Simulation summary

DFT-PBEsol run on NiMo2Ti3 (space group No. 123) finished: volume = 14.6 Å³ per atom
DFT-PBEsol run on Mg3Be4Se2Te5 (space group No. 160) finished: volume = 24.7 Å³ per atom
PET-OMat-S (machine-learned potential) run on InPdRuMg (space group No. 216) finished: volume = 16.4 Å³ per atom
SOGGA run on CuAgN2 (space group No. 12) finished: volume = 10.9 Å³ per atom
PET-OMAD-S (machine-learned potential) run on CaAl2Sb2 (space group R-3m) finished: volume = 27.8 Å³ per atom
MACE-MPA-0 (machine-learned potential) run on Ge11C (space group No. 156) finished: volume = 21.8 Å³ per atom
r2SCAN+D4 run on P4Te3 (space group No. 166), at p = 1.5 GPa finished: volume = 21.6 Å³ per atom
hybrid DFT (HSE06) run on monteponite (cadmium oxide), -1.6% axial strain in the [001] direction finished: volume = 13.0 Å³ per atom [expt.: unstrained CdO (Fm-3m): volume = 12.95 Å³/atom (diffraction)]